{"compound": "NaCl-type gallium nitride", "method": "r2SCAN", "Hill-averaged Poisson ratio": 0.225, "longitudinal acoustic velocity (polycrystalline average) [km/s]": 7.848, "shear sound speed (polycrystalline) [km/s]": 4.675, "θD from the mean sound velocity [K]": 729.7, "experiment": "GaN (P63mc): Poisson's ratio 0.183 (298 K), longitudinal speed of sound 7.799 km/s (single crystal, average of measured single-crystal elastic constants), transverse speed of sound 4.444 km/s (single crystal, average of measured single-crystal elastic constants), Debye temperature 600 K (298 K)"}
{"compound": "AlPO4 (aluminum phosphate)", "space_group": "I-4", "method": "r2SCAN", "remark": "doubtful", "Hill-averaged Poisson ratio": 0.102, "longitudinal acoustic velocity (polycrystalline average) [km/s]": 4.863, "shear sound speed (polycrystalline) [km/s]": 3.237, "θD from the mean sound velocity [K]": 423.9, "experiment": "AlPO4 (α-quartz type, P3121): Poisson's ratio 0.09 (298 K, Hill average from single-crystal constants, ultrasonic pulse), longitudinal speed of sound 5.29 km/s (298 K, Hill average from single-crystal constants, ultrasonic pulse), transverse speed of sound 3.55 km/s (298 K, Hill average from single-crystal constants, ultrasonic pulse), Debye temperature 492.5 K (298 K, from elastic constants, ultrasonic pulse)"}